DFT results

We ran PET-OMat-S (machine-learned potential) on BeLi₂SnS₄ (space group I4̄) and found that its lowest zone-centre optic mode frequency (negative when imaginary) is 119.4 cm-1.
We ran PBEsol on TaSnSe₂ (space group P6̄m2) (-2.25% uniaxial strain along [1-100]) and found that its average volume per atom is 23 Å3/atom.
When Co4MnFe3 (space group Im-3m) is calculated with r2SCAN, the total magnetic moment per atom is 2.4 μB per atom.
When Lu2Hf2O5Se2 (space group I4/mmm) is calculated with r2SCAN, the volumetric mass density is 8.500 g/cm³, the mean nearest-neighbour distance is 2.253 angstrom, the lattice parameter along the a axis is 3.906 angstrom, the lattice parameter c is 24.20 angstrom and the avg. NN distance at the Lu site (4 neighbors) is 2.462 angstrom.
We ran PBEsol on Ca2Zn3Si (space group R-3m) and found that its bulk modulus B is 62 GPa.
We ran LDA+SOC on AuVS2 (space group R-3m) and found that its theoretical band gap Eg is 0.0 eV.
When Ti₄PtLi (space group P4/mmm) (-2.4% biaxial strain in the (110) plane, other dimensions held) is calculated with PET-OMat-S (machine-learned potential), the lowest zone-centre optic mode frequency (negative when imaginary) is 104.8 cm-1.
We ran HSE06 on NiCu₂Sn (space group Amm2) and found that its E_form is -0.1 eV per atom. As measured, NiCu2Sn (alloy, Fm-3m) has a formation enthalpy of -56.39 kJ/mol (298 K, tin solution drop calorimetry).
When ordered BeHgS₀.₅Te₁.₅ (space group Pmm2) is calculated with PBEsol (remark: without LO-TO splitting), the maximum zone-center phonon frequency (no LO-TO splitting) is 485 cm-1.
We ran PBEsol on Sr₂ZnPAs (space group Cmc2₁) and found that its direction-averaged hole mass mh (harmonic mean) is 0.280 m_e, its VRH shear modulus G is 30.47 GPa, its Hill Young's modulus EH is 75.93 GPa, its ν_VRH is 0.246 and its longitudinal wave speed cL in a polycrystal is 4.463 km s⁻¹.
When Zn₂GeTe₄ (space group I4̄2m) (+1.5% uniaxial strain along [100]) is calculated with r2SCAN (remark: without LO-TO splitting), the maximum zone-center phonon frequency (no LO-TO splitting) is 225 cm-1.
We ran PET-MAD-S 1.6+D3(BJ) (machine-learned potential) on PoO₂ (space group Fm3̄m) (+2% biaxial strain in the (001) plane) and found that its lowest zone-centre optic mode frequency (negative when imaginary) is -102.3 cm-1.